DFT results

## CaCdF4 [P4/mmm], Y substituting for Cd, 1 in 4
PET-OMat-S (machine-learned potential) results
energy of substitution: -5.47 eV

## Co2B (dicobalt boride), film with its surfaces parallel to the (101) planes, thickness ≈ 8 Å, C substituted for the outermost B
WC results
electronic density of states near the Fermi level (within about 0.2 eV): 1.168 states/eV per atom
spin polarization ratio near the Fermi energy: -52.45 %
largest local magnetic moment (spin contribution): 1.146 Bohr magnetons

## orthorhombic Co1 Ni3 Si8 [Cmmm, orthorhombic], neutral nickel-site vacancy (site 1 of 2), 24 atoms per supercell
DFT-PBEsol results
mean outward displacement of first-shell atoms from the defect site: -0.069 Å
maximum host-atom displacement: 0.171 Å

## trigonal C4 Mo1 N4 Ti4 W3 [P3m1, trigonal]
MACE-MPA-0 (machine-learned potential) results
enthalpy of formation: -0.62 eV per atom

## L21 NbRu2Al
DFT (LDA) results
electronic density of states near the Fermi level (within about 0.4 eV): 0.131 states/eV per atom

## hexagonal ordered Ta0.5Nb0.5N [P-6m2, hexagonal]
DFT-PBEsol results
average volume per atom: 10.4 Å³ per atom

## triclinic Ge2 Mg1 O5 [P-1, triclinic]
revPBE+D3(BJ) results
remark: doubtful: it includes the strain energy of another functional's geometry
enthalpy of formation: -1.94 eV per atom

## tetragonal Au4 Ti1 [I4/m, tetragonal]
r²SCAN+rVV10 results
remark: doubtful: it includes the strain energy of another functional's geometry
enthalpy of formation: -0.31 eV per atom

## tetragonal Zr2Si (dizirconium silicide) [I4/mcm, tetragonal], (101) slab, 10.3 Å thin film
DFT-PBEsol results
mean NN distance: 2.712 Å
vertical distance between the film's topmost and bottommost nuclei: 8.683 Å
closest atom–atom distance: 2.597 Å

## rhombohedral Bi1 In1 Se3 [R3m, rhombohedral]
RPBE+D3(BJ) results
calculated band gap: 0.68 eV
experiment: Bi1 In1 Se3 (alloy, R-3m): band gap 0.85 eV (film, optical)

## rhombohedral Ga1 In1 S3(11-20) [R3c, rhombohedral], 12.7 Å thin film
DFT-PBEsol results
VBM depth below vacuum: 6.61 eV

## ordered InTe0.5Se0.5, freestanding sheet
DFT-PBE results
mean NN distance: 2.741 Å
thickness between the outermost atoms: 3.872 Å
unit-cell parameter a: 6.058 Å
unit cell dimension b: 8.482 Å
avg. distance from Se to its 3 NNs: 2.706 Å
avg. distance from Te to its 3 NNs: 2.899 Å

## monoclinic Al5 N6 Sc1 [C2/m, monoclinic]
DFT-r2SCAN results
calculated lowest direct band-gap energy E_dir: 3.767 eV

## C-type lutetium pyrosilicate(110), 5.3 Å thin film
PW91 results
electron affinity χ: 2.68 eV

## monoclinic Al2 Ga4 N1 P5 [C2, monoclinic]
DFT-r2SCAN results
average volume per atom: 18.4 Å³ per atom

## monoclinic Al1 Ga2 In1 S6 [Cm, monoclinic], freestanding sheet, layer number N = 1
revPBE+D3(BJ) results
remark: doubtful
VBM depth below vacuum: 6.14 eV

## rhombohedral O3 Ru1 Ti1 [R3c, rhombohedral]
DFT-r2SCAN results
enthalpy of formation: -2.27 eV per atom

## monoclinic N2 Sc1 Y1 [C2/m, monoclinic]
PET-MAD-S 1.6 (machine-learned potential) results
average volume per atom: 13.1 Å³ per atom

## orthorhombic C3 Hf1 Ta2(001) [Cmcm, orthorhombic], 4.5 Å thin film
rev-vdW-DF2 results
remark: doubtful: it includes the strain energy of another functional's geometry
surface energy γ: 2.19 J/m2

## orthorhombic As1 Nb1 P1 Ta1 [Pmm2, orthorhombic], titanium dopant on a niobium site (next to 6 P), 25% Ti substitution
DFT-PBEsol results
remark: doubtful
electronic density of states near the Fermi level (within about 0.4 eV): 0.326 states/eV per atom

## hexagonal Bi1 N2 S1 Ta1 [P-6m2, hexagonal], lead dopant on a bismuth site, sublattice concentration 1/6
DFT-PBEsol results
electronic density of states near the Fermi level (within about 0.4 eV): 0.203 states/eV per atom

## trigonal ordered Hg0.5Zn0.5Se [P3m1, trigonal]
PET-OMAD-S (machine-learned potential) results
average volume per atom: 25.4 Å³ per atom

## SnC2Si9 [Cm]
DFT-PBEsol results
average volume per atom: 16.4 Å³ per atom

## orthorhombic O8 Ti3 V1 [Cmmm, orthorhombic], bismuth dopant on a titanium site (site 1 of 2), sublattice concentration 1/6
LAK results
remark: doubtful: it includes the strain energy of another functional's geometry
energy of substitution: 7.25 eV

## monoclinic As2 Ga1 In4 P3 [Cm, monoclinic], neutral gallium-on-phosphorus antisite (site 2 of 3), 30 atoms per supercell
PBEsol+D3(BJ) results
remark: doubtful: the moment doesn't fit the electron count, so bands are partly filled on this k-mesh
total magnetic moment per cell: 0.872 Bohr magnetons
largest local magnetic moment (spin contribution): 0.237 Bohr magnetons

## monoclinic Al4 Ni3(110) [C2/m, monoclinic], 10.9 Å thin film
DFT-PBEsol results
mean NN distance: 2.360 Å
vertical distance between the film's topmost and bottommost nuclei: 9.216 Å
closest atom–atom distance: 2.308 Å

## monoclinic Hf2 S2 Se4 Zr1 [Cm, monoclinic], freestanding sheet, layer number N = 1
PBE+D3(BJ) results
enthalpy of formation: -1.35 eV per atom

## molybdenum(VI) oxide-II [P2_1/m, monoclinic], fluorine dopant on an oxygen site (site 2 of 3), sublattice concentration 1/24
r²SCAN+rVV10 results
energy of substitution: -0.55 eV

## orthorhombic ordered W0.25Mo0.75N [Fmm2, orthorhombic], carbon dopant on a nitrogen site (next to 5 Mo and 1 W), sublattice concentration 1/12
AM05 results
electronic density of states near the Fermi level (within about 0.4 eV): 0.500 states/eV per atom

## rhombohedral Bi2 Ge1 Se1 Te3 [R3m, rhombohedral]
rev-vdW-DF2 results
remark: doubtful: the k-mesh, or the interpolation on it, may be too coarse
electronic density of states near the Fermi level (within about 0.2 eV): 0.227 states/eV per atom

## ZrHfTi2N4 [C2/m]
DFT-PBEsol results
enthalpy of formation: -1.93 eV per atom

## rhombohedral Hg3 Se2 Te3 Zn2(11-20) [R3m, rhombohedral], 6.7 Å thin film
MACE-MPA-0 (machine-learned potential) results
surface energy γ: 0.11 J/m2